First-principles data

zircon-type scandium vanadate (I4₁/amd, #141), under biaxial strain of +3% in the (110) plane / HSE / calculated E_g^dir: 4.110 eV / strain energy: 13.95 meV atom⁻¹ / mean in-plane stress σ_∥ (positive = tensile): 6.286 GPa; vs experimental value: unstrained ScVO4 (I41/amd): optical gap 3.49 eV (77 K, lowest band of the luminescence excitation spectrum)
Cu₂O (cuprous oxide) (Pn3̄m, #224), shear strain of +6.75% between the [110] and [001] directions / r²SCAN / calculated E_g^dir: 0.733 eV; vs experimental value: unstrained Cu2O (Pn-3m): band gap 2.1 eV (direct)
W4S3Se5 (Pm), +1.6% biaxial strain in the (001) plane / MS2 / calculated E_g^dir: 1.279 eV
Ta₄Fe₂NiPdSn₄ (I4̄, #82) / HSEsol / calculated E_g^dir: 1.454 eV / hole effective mass (harmonic mean over directions): 1.286 m_e
C7H8N4Te (P21), -2% biaxial strain in the (010) plane / mBEEF / calculated E_g^dir: 1.888 eV
Sr₂TeSeV₄O₁₆ (C2/m, #12), +1.5% [100] uniaxial strain / ωB97X / calculated E_g^dir: 7.346 eV
C18H12N6NiS4 (P-1), at 4 GPa / HSE06+D3(BJ) / calculated E_g^dir: 2.008 eV
C₂H₅N₇O₄ (P2₁/c, #14), 1 GPa / HSE06+D3(BJ) (remark: doubtful: the cell isn't fully relaxed) / calculated E_g^dir: 3.409 eV